First-principles data

When RuAl3 (P63/mmc) is calculated with DFT (r2SCAN), the V/N is 15.2 Å^3/atom.

We ran DFT (LDA) on MnSe (P63/mmc) (remark: not the ground state) and found that its V/N is 15.4 Å^3/atom. Measurements on MnSe (P63mc) find a volume of 24.70 Å³/atom (diffraction).

When CH3GeNO (Pnma) is calculated with r²SCAN+D3(BJ), the V/N is 12.5 Å^3/atom.

When Sc4CSb2 (I4/mmm) is calculated with HSEsol, the V/N is 20.3 Å^3/atom.

When palmierite-type Ba3Nb2O8 (R-3m) (at 4.5 GPa) is calculated with SevenNet-l3i5 (machine-learned potential), the V/N is 17.1 Å^3/atom. In experiments on Ba3Nb2O8 (R-3m) at ambient pressure, the volume is 17.29 Å³/atom (diffraction).

When GaAl2Sb3 (P3m1) (ordered, space group P3m1, 17% unlike pairs) is calculated with DFT-PBEsol, the V/N is 28.9 Å^3/atom.

We ran MACE-MPA-0 (machine-learned potential) on MoRuSi (P-6m2) and found that its V/N is 14.0 Å^3/atom.

When LaAlF6 (Fm-3m) is calculated with DFT (r2SCAN), the V/N is 17.7 Å^3/atom.

When RbAgSiF6 (P312) is calculated with SevenNet-0+D3(BJ) (machine-learned potential), the V/N is 17.2 Å^3/atom.

We ran DFT (LDA) on Fe6InSi (R-3m) (spins ferromagnetic) and found that its V/N is 11.4 Å^3/atom.

We ran vdW-DF-cx on NaK3ZrSe2S2 (Cmm2) and found that its V/N is 50.7 Å^3/atom.

We ran r²SCAN+rVV10 on Ge2ZrF8 (C2/m) (+1% uniaxial strain along [010]) and found that its V/N is 14.9 Å^3/atom.

We ran BEEF-vdW on LaPtSnSi (Cmcm) and found that its V/N is 23.1 Å^3/atom.

We ran DFT (r2SCAN) on Fe5Co6In (Immm) (-0.8% biaxial strain in the (001) plane) and found that its V/N is 11.9 Å^3/atom.

We ran DFT-PBEsol on Fe5Co2Ni (Cmm2) (uniaxially strained by +2% along [100]) and found that its V/N is 10.9 Å^3/atom.

When CsHg (Pm-3m) is calculated with vdW-DF3-opt2, the V/N is 44.2 Å^3/atom.

When MgY2Ni4Si3 (P-4m2) ((110) biaxial strain, ε = +1%) is calculated with DFT (r2SCAN), the V/N is 15.5 Å^3/atom.

When Sr3FeBi2O9 (P-3m1) is calculated with hybrid DFT (HSE06), the V/N is 14.1 Å^3/atom.

When CaMnAsH (P4/nmm) (under 5 GPa) is calculated with PET-OMat-S (machine-learned potential), the V/N is 14.3 Å^3/atom.

We ran r²SCAN+rVV10 on rock salt CaO (uniaxially strained by -2.4% along [110]) and found that its V/N is 13.6 Å^3/atom. When unstrained CaO (Fm-3m) is measured, the volume is 13.92 Å³/atom (298 K, diffraction).

We ran MACE-MPA-0 (machine-learned potential) on Mn3Sn (P63/mmc) (under 6 GPa) and found that its V/N is 13.2 Å^3/atom.

When BaLuCuFeO5 (P4mm) (uniaxially strained by +0.75% along [110]) is calculated with MACE-MPA-0 (machine-learned potential) (remark: not the ground state), the V/N is 13.5 Å^3/atom. Measurements on unstrained BaLuCuFeO5 (P4mm) find a volume of 12.58 Å³/atom (diffraction).

We ran DFT (r2SCAN) on BaPbAs (P21/m) and found that its V/N is 34.1 Å^3/atom.

We ran DFT-PBE on YCo3Si2 (Imma) and found that its V/N is 13.6 Å^3/atom.